DFT results

Compound, Symmetry, Case, Theory, Remark, Result, observed
TaNbRu2, P4/mmm, -1.2% biaxial strain in the (001) plane, PET-OMat-S (machine-learned potential), -, E(ε) − E(0) 4.468 meV/atom; half-trace of the in-plane stress tensor (compression negative) -3.711 GPa, -
boron phosphide (BP), -, 2D slab, HSE06, -, theoretical band gap 1.35 eV, -
ordered Hf0.75Zr0.25N, No. 44, -, TPSS, doubtful: it includes the strain energy of another functional's geometry, heat of formation -1.82 eV atom⁻¹, -
ordered Sn0.5Ge0.5, No. 166, +3% (0001) biaxial strain, LDA, -, E(ε) − E(0) 17.50 meV/atom; half-trace of the in-plane stress tensor (compression negative) 3.237 GPa, -
FeSi-type PtAl, -, -, r2SCAN, -, density of states N(E) averaged over approximately E_F ± 0.2 eV 0.156 states/eV per atom; melting temperature 1676 K, melting point = 1827 K
CdAuP3, No. 12, -1% (010) biaxial strain, PBEsol, -, V/N 19.5 Å^3/atom, -
ordered Sn0.5Ge0.5Te, No. 123, -, PBEsol, doubtful, Hill-averaged shear modulus G_H 35.64 GPa; VRH Young's modulus 86.85 GPa; C11 96.27 GPa; C12 59.97 GPa; C13 -0.56 GPa; C33 152.7 GPa, -
PtNiAl3, No. 156, -, PET-OMat-S (machine-learned potential), -, heat of formation -0.79 eV atom⁻¹, -
Heusler VFe2Al, -, -, PBEsol, doubtful, density of states N(E) averaged over approximately E_F ± 0.2 eV 0.096 states/eV per atom, -
W3AlC2, No. 194, -, PET-MAD-S 1.6 (machine-learned potential), -, lowest zone-center optical phonon frequency (negative if imaginary) 41.48 cm⁻¹, -
GaVC2, No. 186, -, PBEsol, doubtful, unit cell dimension a 3.260 angstrom; c-axis lattice parameter 10.35 angstrom, -
ordered W0.75Mo0.25O3, No. 25, uniaxial strain ∥ [010]: -1.2%, PBE, -, theoretical smallest direct gap 0.365 eV, -